Simulation summary

Within DFT (r2SCAN), BeSn2ZnTe4 [C2/m] is found to have a N(E) within ~0.2 eV of EF of 0.222 states/eV per atom.
Within DFT (r2SCAN), CsISO2 [Cm, no. 8] is found to have an ω_max(Γ) of the simulation cell of 769.9 cm⁻¹ and a formation energy referenced to the R3m phases of CsIO3 and CsIS3 of 70.88 meV per atom.
Within r²SCAN+SOC, Mg3Cd3Pt4Au2 [I4/mmm, no. 139] is found to have a calculated electronic band gap of 0.00 eV.
Within DFT (LDA), HfPd5Zn [P4/mmm, no. 123] is found to have an enthalpy of formation of -0.61 eV atom⁻¹.
Within WC, TaMoC2 [P-6, no. 174] is found to have a mean atomic volume of 11.4 A^3/atom.
Within DFT (r2SCAN), Ti4Se5 [I4/m, no. 87] is found to have a ρ of 5.722 g/cm³, a mean distance to the closest neighbouring atom of 2.541 Å, an a of 8.143 Å, a unit cell dimension c of 5.132 Å and an average distance from the Se site to its first coordination shell of 2.604 Å.
Within hybrid DFT (HSE06), cuprous oxide (Cu2O) [Pn-3m, no. 224] (+1.5% strain applied along the [111] axis) is found to have a calculated minimum vertical band gap of 2.037 eV. In the lab, unstrained Cu2O (Pn-3m) shows a band gap of 2.16 eV.
PbGe2Si3N8 [R-3m, no. 166] was studied in DFT-PBEsol, where its electron effective mass m* equals 0.30 m0.
Within DFT (r2SCAN), In3AlSb2As2 [R3m, no. 160] is found to have an enthalpy of formation of -0.30 eV atom⁻¹.
Within DFT (r2SCAN), Na2H2S [C2/c] is found to have a ρ of 1.823 g/cm³, a mean distance to the closest neighbouring atom of 1.939 Å, an a of 8.232 Å, a length of lattice vector b of 4.659 Å, a unit cell dimension c of 8.133 Å and a β angle of the conventional unit cell of 110.7 deg.
AgRhTe2 [R-3m, no. 166] was studied in MACE-MPA-0 (machine-learned potential), where its second-order elastic constant C44 equals 7.26 GPa and its Poisson's ratio νH in the Hill approximation equals 0.383.
delta′-dititanium nitride (+2% (001) biaxial strain) was studied in HSE12s, where its N(E) within ~0.2 eV of EF equals 0.314 states/eV per atom, its E_strained − E_unstrained equals 15.32 meV per atom and its direction-averaged in-plane stress σip (positive for tension) equals 9.511 GPa.
Within WC, MoCu3 [P4/mmm, no. 123] (fixed TaCu3 cell) is found to have a N(E) within ~0.2 eV of EF of 0.648 states/eV per atom and a mean Fermi speed of 4.500 10⁵ m/s.
Within DFT-PBEsol, Cs2SbF5 [Cmcm, no. 63] is found to have a total (electronic + ionic) dielectric constant of 8.4.
Within DFT (r2SCAN), Ga2Al4N3P3 [Cm] is found to have an electron effective mass m* of 0.28 m0.
Within DFT (r2SCAN), strontium orthoplumbate (Sr2PbO4) [I4/mmm, no. 139] (remark: without LO-TO splitting) is found to have a highest phonon wavenumber at q = 0 (without LO–TO splitting) of 641 cm⁻¹.
Within BLYP, AgCNS [C2/c, no. 15] (at a pressure of 16 GPa) is found to have a calculated electronic band gap of 1.45 eV. Measurements on AgCNS (C2/c) find a band gap of 3.4 eV (powder, nanostructure, diffuse reflectance).
Within DFT (r2SCAN), Na2ScSbS4 [P2/m, no. 10] (fixed Na2ScSbSe4 cell) is found to have a lowest q = 0 optical phonon frequency ν_opt (minus sign if imaginary) of -57.12 cm⁻¹, an ε∞ (isotropic average) of 6.860 and a long-wavelength refractive index n∞ averaged over polarisation directions of 2.619.
Within optB88-vdW, ScAg2Zn [Fm-3m, no. 225] is found to have a N(E) within ~0.2 eV of EF of 0.668 states/eV per atom, a mean Fermi speed of 4.964 10⁵ m/s, a modulus of rigidity (Hill average) of 27.19 GPa, a Young's modulus (Voigt–Reuss–Hill average) of 74.82 GPa, a second-order elastic constant C11 of 117.0 GPa and a second-order elastic constant C12 of 92.30 GPa.
Ca3W2P6 [I4/mmm, no. 139] was studied in DFT (r2SCAN), where its ρ equals 4.527 g/cm³, its mean distance to the closest neighbouring atom equals 2.472 Å, its a equals 4.531 Å, its unit cell dimension c equals 24.07 Å and its average distance from the P site to its first coordination shell equals 2.353 Å.
IrRhAl4 [C2/m, no. 12] was studied in hybrid DFT (HSE06), where its N(E) within ~0.2 eV of EF equals 0.146 states/eV per atom, its modulus of rigidity (Hill average) equals 120.8 GPa, its Young's modulus (Voigt–Reuss–Hill average) equals 297.9 GPa, its Poisson's ratio νH in the Hill approximation equals 0.233, its longitudinal acoustic velocity (polycrystalline average) equals 6.577 km/s and its vt (polycrystal) equals 3.881 km/s.
Hf2Ti2In [Immm, no. 71] was studied in optB88-vdW, where its N(E) within ~0.4 eV of EF equals 1.173 states/eV per atom.
Within DFT-PBEsol, Pb3CdS4 [C2/m, no. 12] is found to have a calculated minimum vertical band gap of 0.906 eV.
Within mBEEF, RbMgBi [P4/nmm, no. 129] is found to have a mean atomic volume of 36.4 A^3/atom.